MgTi3N (No. 221) by r²SCAN => free-carrier plasma frequency 3.2 eV, r.m.s. band velocity at the Fermi level 0.32 ×10⁶ m/s, D(E_F) including both spins 0.58 per eV per atom, electron–phonon mass-enhancement parameter λ 0.35, transport e-ph coupling strength (λ_tr) 0.38, λ_tr-weighted median phonon energy 24 meV
Ti2SnC MAX phase (P63/mmc) by PBEsol+SOC => free-carrier plasma frequency 4.5 eV, r.m.s. band velocity at the Fermi level 0.51 ×10⁶ m/s, D(E_F) including both spins 0.43 per eV per atom, electron–phonon mass-enhancement parameter λ 0.24, transport e-ph coupling strength (λ_tr) 0.27, λ_tr-weighted median phonon energy 30 meV
Mo4Ni2C (No. 227) by r²SCAN => free-carrier plasma frequency 3.7 eV, r.m.s. band velocity at the Fermi level 0.32 ×10⁶ m/s, D(E_F) including both spins 0.62 per eV per atom, electron–phonon mass-enhancement parameter λ 0.60, transport e-ph coupling strength (λ_tr) 0.62, λ_tr-weighted median phonon energy 18 meV
Zr6ON2 (No. 58) by r²SCAN => plasma energy ħω_p along a 2.4 eV, plasma frequency along the b axis 2.5 eV, ħω_p,c 1.8 eV
Hf4Al3 (No. 191) by PBEsol+SOC => plasma energy ħω_p along a 2.8 eV, ħω_p,c 4.6 eV
WRu3 (P63/mmc) by r²SCAN => free-carrier plasma frequency 5.7 eV, r.m.s. band velocity at the Fermi level 0.39 ×10⁶ m/s, D(E_F) including both spins 1.12 per eV per atom, electron–phonon mass-enhancement parameter λ 0.87, transport e-ph coupling strength (λ_tr) 0.87, λ_tr-weighted median phonon energy 18 meV
Mg6Si2N (No. 225) by r²SCAN => free-carrier plasma frequency 3.4 eV, r.m.s. band velocity at the Fermi level 0.45 ×10⁶ m/s, D(E_F) including both spins 0.36 per eV per atom, electron–phonon mass-enhancement parameter λ 0.45, transport e-ph coupling strength (λ_tr) 0.45, λ_tr-weighted median phonon energy 24 meV
NiPdSi (No. 189) by r²SCAN => free-carrier plasma frequency 3.8 eV, r.m.s. band velocity at the Fermi level 0.54 ×10⁶ m/s, D(E_F) including both spins 0.23 per eV per atom, electron–phonon mass-enhancement parameter λ 0.23, transport e-ph coupling strength (λ_tr) 0.24, λ_tr-weighted median phonon energy 14 meV
Nb2Ni (No. 140) by r²SCAN => free-carrier plasma frequency 3.9 eV, r.m.s. band velocity at the Fermi level 0.28 ×10⁶ m/s, ω_log 17 meV, Allen–Dynes root-mean-square phonon frequency ω_2 20 meV, λ⟨ω²⟩ 290 meV², phonon energy at which the cumulative electron-phonon coupling λ(ω) reaches half its total 18 meV
LaIrGe (No. 109) by PBEsol+SOC => free-carrier plasma frequency 2.3 eV, r.m.s. band velocity at the Fermi level 0.33 ×10⁶ m/s, D(E_F) including both spins 0.40 per eV per atom, electron–phonon mass-enhancement parameter λ 0.48, transport e-ph coupling strength (λ_tr) 0.48, λ_tr-weighted median phonon energy 8.0 meV
Mg2Ni3Ga (No. 166) by r²SCAN => plasma energy ħω_p along a 3.2 eV, ħω_p,c 4.9 eV
scandium monosulfide (ScS) (No. 194) by r²SCAN => free-carrier plasma frequency 2.8 eV, r.m.s. band velocity at the Fermi level 0.37 ×10⁶ m/s, D(E_F) including both spins 0.39 per eV per atom, electron–phonon mass-enhancement parameter λ 0.30, transport e-ph coupling strength (λ_tr) 0.34, λ_tr-weighted median phonon energy 22 meV; vs expt.: ScS (rocksalt, Fm-3m): electron–phonon coupling constant 0.61 (ceramic, by McMillan's formula, specific heat with McMillan formula)